compound & symmetry & system & measured & functional & remark & result \\
\hline
Ga$_{3}$Fe$_{3}$Mn$_{2}$ & Pmmm & - & - & DFT-r2SCAN & - & cell volume per atom 13 A^3/atom \\
NbSmO$_{4}$ & C2/c & - & band gap = 4.95 eV (monoclinic fergusonite, powder, UV-vis diffuse reflectance) & DFT-HSE06 & 4f levels left out & calculated direct band gap 5.35 eV; calculated E$_{gap}$ with SO coupling 5.19 eV \\
K$_{3}$SbTe$_{3}$ & P2$_{1}$3 & - & - & r2SCAN+rVV10 & - & net magnetization 0.0 μ_B/atom \\
InNb3O9 & P21 & - & - & DFT-HSE06 & - & calculated direct band gap 4.42 eV \\
Mn9Fe4Ga11 & Cmmm & - & - & DFT-r2SCAN & - & G-modulus 49 GPa; Young's modulus of elasticity 127 GPa \\
Sr2CuSi2O7 & P-421m & - & - & DFT-r2SCAN & - & maximum on-site magnetic moment 0.69 μ_B; magnetisation μ$_{0M}$ 0.00 T; E(lowest non-FM order) − E(FM) -4 meV per magnetic atom \\
In2GeSe & I-42d & Sn on In's site & - & a hydrogen-like model (on r2SCAN's band mass) & a hydrogen-like estimate & depth of the defect donor level from the conduction band edge (HSE06 hybrid functional) 0.00 eV; HSE06 energy separation between the deepest defect level and the nearest band edge 0.00 eV \\
VMg$_{4}$O$_{5}$ & I4/m & (310) surface & - & r2SCAN+rVV10 & - & ionization potential 1.9 eV \\
BiSc$_{2}$Se & P6$_{3}$/mmc & (11-28) surface & - & r2SCAN+rVV10 & - & surface energy σ 1.0 J m-2 \\
PbInO2 & R-3m & - & - & DFT-r2SCAN & with most of the surface rearranged & elongation of the Wulff polyhedron 1; equilibrium morphology flatness 1.35; Wulff area fraction of the main facet family 79 %; mean specific surface energy of the Wulff polyhedron 0.497 J m-2; energy of formation of a 5 nm nanocrystal -1.317 eV/atom; Wulff crystal sphericity 0.84 \\
In$_{3}$Y$_{7}$N$_{2}$ & Cmmm & (010) surface & - & r2SCAN+rVV10 & - & work function φ 3.3 eV \\
rutile TiO$_{2}$ & P4$_{2}$/mnm & - & density = 4.17 g/cm³ (rutile), cohesive energy = 458 kcal/mol (rutile) & r2SCAN+rVV10 & - & D$_{calc}$ 4.28 g/cm3; signed distance to the hull of all other phases (positive above) 9 meV/atom; cohesion energy 6.91 eV/atom \\
Rh3Pd & P4/mmm & (101) surface & - & DFT-r2SCAN & - & work function φ 4.8 eV \\
FeNdO$_{3}$ perovskite & - & - & highest zone-centre phonon = 647.5 cm⁻¹ (single crystal, 300 K, polarized Raman) & DFT-r2SCAN & without LO-TO splitting & highest phonon wavenumber at q = 0 (without LO–TO splitting) 636 cm⁻¹ \\
BiWO4 & Cmcm & - & - & DFT-HSE06 & - & calculated VBM–CBM gap 0.0 eV \\
HgAc$_{2}$S$_{4}$ & C2/m & - & - & DFT-r2SCAN & - & D$_{calc}$ 5.87 g/cm3; signed distance to the hull of all other phases (positive above) 0 meV/atom; cohesion energy 4.64 eV/atom \\
ruarsite (RuAsS) & P2$_{1}$/c & neutral sulfur monovacancy & - & DFT-r2SCAN & - & M$_{tot}$(with vacancy) − M$_{tot}$(pristine) 0.00 μ_B \\
SrGe$_{7}$N$_{10}$ & Pc & - & - & DFT-HSE06 & - & calculated direct band gap 3.90 eV; calculated E$_{gap}$ with SO coupling 3.78 eV \\
GaNbV2O8 & Cm & - & - & DFT-HSE06 & the magnetic order is undecided & net magnetization 0.2 μ_B/atom \\
Ga$_{7}$Ag$_{16}$LuB$_{8}$Se$_{32}$ & I-4 & - & - & DFT-HSE06 & - & cell volume per atom 22 A^3/atom \\
orthorhombic SnZnN$_{2}$ & Pna2$_{1}$ & - & - & an optimally tuned hybrid (PBE-based) & - & tuned fraction of short-range exact exchange 19.3 %; Wannier spread Ω of the orbital used for tuning 1.57 Å² \\
In$_{2}$CuPS$_{2}$ & I-4m2 & - & - & a calculation of effective masses (r2SCAN on HSE06's structure, without spin-orbit coupling) & - & electron density-of-states effective mass 0.08 m_0; valence-band DOS effective mass 1.94 m_0; average hole effective mass 1.05 m_0; minimum CB to CB+1 separation ΔE$_{min}$ around the CBM 1.76 eV; lightest principal electron mass 0.08 m_0; electron effective mass in the heaviest direction 0.10 m_0 \\
SnIn$_{2}$S$_{4}$ & C2/m & - & - & HSE06 with spin-orbit coupling where it matters, at 300 K & - & HSE06 density-of-states hole mass m$_{dh}$ 1.24 m_0 \\
fergusonite LaNbO4 & C2/c & - & - & DFT-r2SCAN & - & G-modulus 39 GPa; Young's modulus of elasticity 103 GPa \\
Ga$_{2}$GeO$_{5}$ & P-1 & (010) surface & - & band alignment in G0W0 (on r2SCAN's bands) & about 0.6 eV less on a face of like energy & depth of the G0W0 conduction band minimum below the vacuum level at the most stable surface 4.20 eV \\
Fe$_{5}$Mn & Amm2 & - & - & DFT-r2SCAN & - & cell volume per atom 13 A^3/atom \\
Sc$_{2}$MgS$_{4}$ thiospinel & - & (210) surface & - & r2SCAN+rVV10 & - & surface energy σ 0.9 J m-2 \\
Rb$_{2}$GeTe$_{3}$O$_{12}$ & R-3m & - & - & DFT-r2SCAN & - & r2SCAN electronic dielectric constant 3.54 \\
SrWN3 & C2/c & - & - & DFT-HSE06 & - & calculated direct band gap 2.48 eV \\
MgNb2B6 & P6/mmm & - & - & DFT-r2SCAN & - & heat of formation -0.6 eV/atom \\
Zr$_{4}$AlN$_{3}$ & P6$_{3}$/mmc & - & - & revTPSS & - & net magnetization 0.0 μ_B/atom \\
Cu$_{5}$Sc & F-43m & - & - & DFT-r2SCAN & - & spin polarization P of the electric current (P < 0 for minority spin) 0.00 %; ħω_p (minimum over directions) 4.09 eV; highest Drude plasma frequency along any direction 4.09 eV; ρ$_{0λ}$ 12.5 10⁻¹⁶ Ω m²; resistivity–mean free path product along the most favorable axis 12.5 10⁻¹⁶ Ω m²; ρ × λ (worst-case axis) 12.5 10⁻¹⁶ Ω m² \\